GGA-PBEsol predicts that orthorhombic HInO₂ (Pmn2₁) has a cell length a of 3.284 angstrom, a b-axis length of 4.542 angstrom, a c-axis length of 5.281 angstrom, a mass density of 6.233 g/cm^3, a nearest-neighbor distance averaged over all atoms of 1.432 angstrom and a shortest interatomic contact of 1.094 angstrom. Measurements on it find a = 3.27, b = 4.56, c = 5.26 Å (diffraction, on the paper's own axes) and a density of 6.25 g/cm³ (X-ray density).
GGA-PBEsol predicts that Te substituting for P (next to 3 Cd and 1 Sn) in CdSnP2 (R3m) (12.5% Te) has a cell length a of 4.266 angstrom, a c-axis length of 20.27 angstrom, an average bond length at the dopant site (4 nearest neighbors) of 2.780 angstrom and a relative change in volume per atom of 5.116 %.